Crystal & Space group & System & Functional & Remark & Calculated minimum direct band gap [eV] & expt. \\
\hline
trigonal ordered Ga$_{0.5}$Al$_{0.5}$N & P3m1 & -0.5% biaxial strain in the (0001) plane & HSE06@PBE & - & 3.751 & - \\
monoclinic ordered Sn$_{0.5}$Si$_{0.5}$O$_{2}$ & P2 & on the lattice of TiSiO4 & hybrid DFT (HSE06) & - & 4.620 & - \\
tetragonal CuInGeSe$_{4}$ & I$\bar{4}$ & -1% biaxial strain in the (001) plane & PBE+D3(BJ) & - & 0.442 & - \\
CrTeO6 & P4mm & under 5 GPa & WC & doubtful: the gap is so narrow that the bands may be crossed or inverted & 0.106 & - \\
monoclinic ordered Ge$_{1.5}$Si$_{1.5}$N$_{4}$ & Cc & at 10 GPa & r2SCAN+D3(BJ) & - & 4.602 & - \\
Cd2GeZnO4 & Amm2 & at 6 GPa & r2SCAN+D3(BJ) & - & 2.968 & - \\
trigonal selenium & P3$_{2}$21 & at 4 GPa & PBE+D3(BJ) & doubtful: the gap is so narrow that the bands may be crossed or inverted & 0.134 & Se (P3221) at ambient pressure: smallest direct gap 1.95 eV (at an unstated temperature) \\
triclinic Al$_{5}$InWO$_{12}$ & P1 & +1% biaxial strain in the (001) plane, other dimensions held & DFT-PBEsol & - & 2.906 & - \\